DFT results

monoclinic ordered ZnS0.8Se0.2 [Cm] was studied in GGA-PBEsol, where its lattice parameter along the a axis equals 12.70 Å, its unit-cell edge length b equals 3.830 Å, its unit cell dimension c equals 9.377 Å, its crystal density equals 4.472 g/cm^3, its ⟨dNN⟩ equals 2.330 Å and its conventional unit cell angle β equals 119.5 deg.
Within optB88-vdW, As substituting for Si (next to 6 Li, 1 Si and 3 Zn) in Li2ZnSi3 [Cm] (1 in 12) (remark: doubtful: it includes the strain energy of another functional's geometry) is found to have a substitutional energy of -0.48 eV.
The Sb_Si defect in lonsdaleite Si ((0001)-oriented, in-plane biaxial strain of -1.5%, 1 of 36 sites doped) was studied in GGA-PBEsol, where its lattice parameter along the a axis equals 3.769 Å, its unit cell dimension c equals 6.387 Å, its ⟨dNN⟩ (dopant site, 4-fold coordination) equals 2.545 Å and its relative change in volume per atom equals 0.365 %.
The (001) face of anatase-type ZrO2 (10.7 Å thick layer) was studied in GGA-PBEsol, where its ⟨dNN⟩ equals 2.066 Å, its film thickness measured between the outermost atomic centers equals 8.988 Å and its shortest interatomic distance equals 2.060 Å.
Within HSE06@PBE, InGaS2 [Pmn21] is found to have a calculated Eg of 2.11 eV.
Within GGA-PBEsol, orthorhombic cobalt nickel silicide CoNiSi [Pnma] is found to have a lattice parameter along the a axis of 4.909 Å, a unit-cell edge length b of 3.643 Å, a unit cell dimension c of 6.986 Å, a crystal density of 7.747 g/cm^3, a ⟨dNN⟩ of 2.282 Å and a shortest interatomic distance of 2.279 Å. Measurements on it find a = 4.964 Å (powder, Guinier X-ray diffraction, on the paper's own axes).
orthorhombic hafnium zirconium titanium nitride HfZrTiN3 [Imm2] was studied in SevenNet-l3i5 (machine-learned potential), where its compression modulus equals 251 GPa.
211 MAX phase Nb2AlC was studied in SevenNet-0 (machine-learned potential), where its formation energy per atom equals -0.56 eV/atom.
The Cl_S defect in thiospinel CuTi2S4 [Fd-3m] (with 6.25% chlorine) was studied in GGA-PBE (remark: doubtful), where its density of states within about 0.4 eV of the Fermi energy equals 0.533 states/eV per atom.
monoclinic AgP2VSe6 [C2] was studied in MACE-MPA-0 (machine-learned potential) (remark: doubtful: it includes the strain energy of another functional's geometry), where its formation energy per atom equals -0.26 eV/atom.
The (110) surface of HfTiO4 [Pmc21] (10.7 Å film) was studied in PET-OMAD-S (machine-learned potential), where its surface energy γ equals 0.52 J m⁻².
tetragonal Ta3Al5 intermetallic [P4/mmm] was studied in r²SCAN, where its lattice parameter along the a axis equals 3.956 Å and its unit cell dimension c equals 8.246 Å.